First-principles data

With GW (G0W0@HSE06), we obtain for NaCaLaBr₆ (sodium calcium lanthanum bromide) (space group P3) (on the lattice of NaSrLaBr6) a calculated smallest direct gap of 6.591 eV.
With evGW0@PBEsol, we obtain for Cd1 P2 Si1 (space group I4̄2d) (-2.4% uniaxial strain along [110]) a calculated smallest direct gap of 1.979 eV. In the lab, unstrained Cd1 P2 Si1 (chalcopyrite, I-42d) shows a smallest direct gap of 2.75 eV (300 K, electroreflectance).
Calculations on CdSnO3 (space group R-3c) (+2% biaxial strain in the (0001) plane) with HSE06 hybrid DFT yield a calculated smallest direct gap of 2.201 eV and a median energy of the optical transitions of 9.332 eV. When unstrained CdSnO3 (Pnma) is measured, the band gap is 3.0 eV (powder).
With evGW@r2SCAN, we obtain for O11 Sc2 Si4 (space group P1̄) (+1.6% uniaxial strain along [100], other dimensions held) a calculated smallest direct gap of 8.301 eV.
Calculations on Cu2AlGaO4 (space group R-3m) with HSE06 hybrid DFT yield a calculated smallest direct gap of 3.908 eV, a shear modulus (Hill average) of 71.66 GPa, a Young's modulus (Hill average) of 189.3 GPa, an elastic constant C11 of 280.6 GPa, an elastic constant C12 of 86.79 GPa and an elastic constant C13 of 94.33 GPa.
Calculations on As4 Se5 (space group P2₁/m) with optPBE-vdW yield a calculated smallest direct gap of 1.205 eV.
With HSE06 hybrid DFT, we obtain for Cs3TaSe4 (space group I-42m) a calculated smallest direct gap of 3.143 eV and a hole mass (harmonic mean over directions) of 2.213 m_e.
Calculations on Cl (space group Cmce) with GW (G0W0@PBE) yield a calculated smallest direct gap of 4.884 eV.
Calculations on H14 O5 Sn6 (space group C2) (at 3 GPa) with HISS yield a calculated smallest direct gap of 2.587 eV and a hole mass (harmonic mean over directions) of 1.229 m_e.
Calculations on InGa3P2Sb2 (space group Cmm2) (+3% uniaxial strain along [100], other dimensions held) with HSE06 hybrid DFT yield a calculated smallest direct gap of 0.510 eV.
With WC, we obtain for CaZrPb₂O₆ (calcium zirconium lead oxide) (space group F4̄3m) a calculated smallest direct gap of 2.678 eV.
With B3PW91, we obtain for alpha-Y2Si2O7 (space group P-1) (+0.5% uniaxial strain along [001]) a calculated smallest direct gap of 6.987 eV.
With DD-r2SCANH, we obtain for tellurite (TeO₂) (at 8 GPa) a calculated smallest direct gap of 3.731 eV. In the lab, TeO2 (Pbca) at ambient pressure shows an optical gap of 3.7 eV (optical absorption).
Calculations on monoclinic BaBiO₃ (space group C2/m) (+3% uniaxial strain along [001]) with SCAN+rVV10 yield a calculated smallest direct gap of 1.373 eV.
Calculations on C₁₈H₁₂Br₄ (space group P1̄) with HSE06+D3(BJ) (remark: doubtful: the cell isn't fully relaxed) yield a calculated smallest direct gap of 2.072 eV.
With HSE12, we obtain for Hf1 N2 O8 Sr1 (space group P3̄) a calculated smallest direct gap of 6.373 eV and a median energy of the optical transitions of 12.10 eV.
Calculations on C₁₀H₁₀Br₂N₂Pd (space group C2/m) with HSE06 hybrid DFT yield a calculated smallest direct gap of 3.614 eV.
With DFT (PBEsol), we obtain for Cu2SiSe3 (space group Cc) (+0.75% biaxial strain in the (010) plane) a calculated smallest direct gap of 0.276 eV.
With HSE06 hybrid DFT, we obtain for ordered AgTlS₁.₅Te₀.₂₅Se₀.₂₅ (space group P1) (+1.2% uniaxial strain along [001]) a calculated smallest direct gap of 0.263 eV.
Calculations on La₂Sn₂O₇ (lanthanum tin oxide) (space group Fd3̄m) (+1.5% uniaxial strain along [110]) with r2SCAN meta-GGA yield a calculated smallest direct gap of 3.414 eV. Experiment gives unstrained La2Sn2O7 (cubic, Fd-3m) an optical gap of 3.93 eV (hydrothermal powder, 13 nm crystallites, from absorption edge, UV-vis diffuse reflectance).
With HSE06 hybrid DFT, we obtain for ε-FeSi (space group P213) a calculated smallest direct gap of 1.532 eV and a median energy of the optical transitions of 4.740 eV. In the lab, FeSi (P213) shows a smallest direct gap of 0.08 eV (single crystal, 4.2 K, infrared reflectivity and THz spectroscopy).
Calculations on NaAlS₂ (sodium aluminum sulfide) (space group P3̄m1) with HSE06 hybrid DFT yield a calculated smallest direct gap of 4.268 eV and a hole mass (harmonic mean over directions) of 0.707 m_e.
Calculations on CsMg3ZnBiAs2 (space group Pmm2) with r2SCAN meta-GGA yield a calculated smallest direct gap of 0.868 eV.
With HSE12, we obtain for Al2 As8 Bi1 In8 Sb1 (space group Pm) a calculated smallest direct gap of 0.445 eV.